Simulation summary

hcp Ir (P63/mmc) by DFT-PBEsol → lowest q = 0 optical phonon frequency ν_opt (minus sign if imaginary) 127.4 1/cm
rock-salt CsI, (001) biaxial strain, ε = +1.5% by DFT-PBE → mean atomic volume 62.3 Å³/atom [measured: unstrained CsI (Pm-3m): volume 47.62 Å³/atom (diffraction)]